DFT results

A Zn(Mg)× center in MgS₃Zn₂ (space group No. 156) (24-atom cell) was studied in PBE0, where its theoretical max. energy gap near EF equals 4.242 eV and its theoretical energy gap between occupied and unoccupied states equals 4.242 eV.

Within GGA-PBE, a v(Cd)× center in ordered Cd₀.₇₅Zn₀.₂₅S (space group No. 215) (32-atom cell) (remark: doubtful: the moment doesn't fit the electron count, so bands are partly filled on this k-mesh) is found to have a theoretical max. energy gap near EF of 1.419 eV and a theoretical energy gap between occupied and unoccupied states of 0.000 eV.

Within HSE06@PBE, a v(Te)× center in a sheet of MoSeTe (36-atom cell) is found to have a theoretical max. energy gap near EF of 1.484 eV and a theoretical energy gap between occupied and unoccupied states of 1.484 eV.

ordered MoSe₁.₅Te₀.₅ (space group No. 156) was studied in r²SCAN+D3(BJ), where its theoretical max. energy gap near EF equals 0.744 eV and its theoretical energy gap between occupied and unoccupied states equals 0.744 eV. In the lab, MoSe1.5Te0.5 (alloy, P63/mmc) shows an optical gap of 1.42 eV (1 layer, photoluminescence peak).

Within LDA, SbScSeTe₂ (space group No. 160) is found to have a theoretical max. energy gap near EF of 0.424 eV and a theoretical energy gap between occupied and unoccupied states of 0.424 eV.

Within LDA, a Zn(Te)× center in CdSeTeZn (space group No. 160) (28-atom cell) is found to have a theoretical max. energy gap near EF of 1.149 eV and a theoretical energy gap between occupied and unoccupied states of 0.000 eV.

C substituting for N in Ge3N4 (space group I-43d) (1 in 16) was studied in HSE06@PBE, where its theoretical max. energy gap near EF equals 2.177 eV, its theoretical energy gap between occupied and unoccupied states equals 2.177 eV, its total magnetic moment per cell equals 1 Bohr magnetons and its highest spin magnetic moment among all atomic sites equals 0.235 Bohr magnetons.

Within HSE06, a Se(Br) center in Bi₂BrO₄Y (space group No. 123) (1 in 4) (remark: doubtful: the moment doesn't fit the electron count, so bands are partly filled on this k-mesh) is found to have a theoretical max. energy gap near EF of 1.497 eV, a theoretical energy gap between occupied and unoccupied states of 0.000 eV, a total magnetic moment per cell of 0.500 Bohr magnetons and a highest spin magnetic moment among all atomic sites of 0.316 Bohr magnetons.

C₄Cs₄PdPt (space group No. 164) was studied in HSE06, where its theoretical max. energy gap near EF equals 2.305 eV and its theoretical energy gap between occupied and unoccupied states equals 2.305 eV.

Within PBE+D3(BJ), a Sb(Te) center in MoS₃TeW (space group No. 156) (1 in 4) is found to have a theoretical max. energy gap near EF of 0.299 eV and a theoretical energy gap between occupied and unoccupied states of 0.000 eV.

A neutral Al vacancy (site 2 of 3) in InAl3N4 (space group Cm) (32-atom cell) was studied in PBE0 (remark: doubtful), where its theoretical max. energy gap near EF equals 1.506 eV and its total magnetic moment per cell equals 1 Bohr magnetons.

Within r²SCAN, ordered Ge₀.₃Si₀.₇ (space group No. 44) is found to have a theoretical max. energy gap near EF of 0.630 eV and a theoretical energy gap between occupied and unoccupied states of 0.630 eV. As measured, Ge0.3Si0.7 (alloy, amorphous) has an optical gap of 1.55 eV (film, hydrogenated (a-Si1-xGex:H), glow discharge).

An In(Ge) center in a sheet of GeS₂ (8.33% In) was studied in GGA-PBEsol, where its theoretical max. energy gap near EF equals 1.424 eV and its theoretical energy gap between occupied and unoccupied states equals 0.000 eV.

Within PBE0@PBE, MgO₆Zn₅ (space group No. 157) is found to have a theoretical max. energy gap near EF of 3.605 eV and a theoretical energy gap between occupied and unoccupied states of 3.605 eV.

A Pb(Ga) center (next to 1 Al and 3 Se) in a sheet of Al₄Ga₂Se₃Te₃ (25% Pb) was studied in HSE06, where its theoretical max. energy gap near EF equals 0.711 eV, its theoretical energy gap between occupied and unoccupied states equals 0.575 eV and its highest spin magnetic moment among all atomic sites equals 0.202 Bohr magnetons.

A Cl(S) center (site 2 of 2) in alpha-NaS (5.56% Cl) was studied in GGA-PBEsol, where its theoretical max. energy gap near EF equals 0.990 eV and its theoretical energy gap between occupied and unoccupied states equals 0.000 eV.

Within HSE06, a neutral N interstitial in Mg3ZnSi4N8 (space group P1) (32-atom cell) (remark: doubtful) is found to have a theoretical max. energy gap near EF of 2.194 eV.

Te substituting for Se in Mg3S2Se (space group P-3m1) (1 in 4) was studied in r²SCAN, where its theoretical max. energy gap near EF equals 2.045 eV and its theoretical energy gap between occupied and unoccupied states equals 2.045 eV.

A v(Si)× center (site 4 of 5) in ordered Ge₀.₅Si₂.₅N₄ (space group No. 6) (28-atom cell) was studied in GGA-PBE, where its theoretical max. energy gap near EF equals 3.057 eV and its theoretical energy gap between occupied and unoccupied states equals 0.000 eV.

A neutral Se vacancy (site 1 of 3) in Ga8Te4Se3S (space group P3m1) (48-atom cell) was studied in HSE06@PBE, where its theoretical max. energy gap near EF equals 0.730 eV and its theoretical energy gap between occupied and unoccupied states equals 0.730 eV.

A Hᵢ× center in wurtzite CGe (48-atom cell) was studied in GGA-PBE, where its theoretical max. energy gap near EF equals 1.524 eV and its theoretical energy gap between occupied and unoccupied states equals 0.153 eV.

Within HSEsol, a v(P)× center in chalcopyrite GeP₂Zn (space group No. 122) (32-atom cell) (remark: doubtful: the moment doesn't fit the electron count, so bands are partly filled on this k-mesh) is found to have a theoretical max. energy gap near EF of 0.859 eV, a theoretical energy gap between occupied and unoccupied states of 0.000 eV, a total magnetic moment per cell of 0.750 Bohr magnetons and a highest spin magnetic moment among all atomic sites of 0.107 Bohr magnetons. Experiment gives undoped GeP2Zn (I-42d) a band gap of 2.2 eV.

A v(Ge)× center (site 1 of 2) in ordered Si₀.₅Ge₂.₅N₄ (space group No. 82) (28-atom cell) was studied in HSE06 (remark: doubtful), where its theoretical max. energy gap near EF equals 1.468 eV.

Within r²SCAN, a Nb(Te) center in Rb₂Se₄Te (space group No. 12) (25% Nb) is found to have a theoretical max. energy gap near EF of 0.437 eV and a theoretical energy gap between occupied and unoccupied states of 0.437 eV.

A Nb(Al)× center in AlNbO₄ (space group No. 60) (48-atom cell) was studied in r²SCAN, where its theoretical max. energy gap near EF equals 2.465 eV and its theoretical energy gap between occupied and unoccupied states equals 0.311 eV.

A v(Al)× center (site 2 of 2) in Al₂NbO₈Ta (space group No. 30) (48-atom cell) was studied in GGA-PBE, where its theoretical max. energy gap near EF equals 2.979 eV and its theoretical energy gap between occupied and unoccupied states equals 0.000 eV.

A v(Mo)× center (next to 2 S, 2 Se and 2 Te) in a sheet of Mo₃SSe₃Te₂ (27-atom cell) was studied in revPBE, where its theoretical max. energy gap near EF equals 0.355 eV.

Ca₂N₂Zn (space group No. 139) was studied in PBE0@PBE, where its theoretical max. energy gap near EF equals 2.502 eV and its theoretical energy gap between occupied and unoccupied states equals 2.502 eV. Experimentally, it has an optical gap of 1.6 eV (roughly, an indirect gap, at 300 K, by diffuse reflectance, on a polycrystal).

A Se(S) center in a sheet of S₂W (1 in 24) was studied in HSE06, where its theoretical max. energy gap near EF equals 2.285 eV and its theoretical energy gap between occupied and unoccupied states equals 2.285 eV.

Within r²SCAN0, InGa3AlAs5 (space group Cm) is found to have a theoretical max. energy gap near EF of 1.717 eV and a theoretical energy gap between occupied and unoccupied states of 1.717 eV.

AlGaLa₂O₆ (space group No. 12) was studied in GGA-PBE, where its theoretical max. energy gap near EF equals 3.870 eV and its theoretical energy gap between occupied and unoccupied states equals 3.870 eV.

Within GGA-PBEsol, a F(O) center (next to 2 Ta) in O₄TaY (space group No. 4) (12.5% F) is found to have a theoretical max. energy gap near EF of 3.333 eV and a theoretical energy gap between occupied and unoccupied states of 0.000 eV. When undoped O4TaY (phase not stated) is measured, the optical gap is 5.0 eV (luminescence excitation spectrum).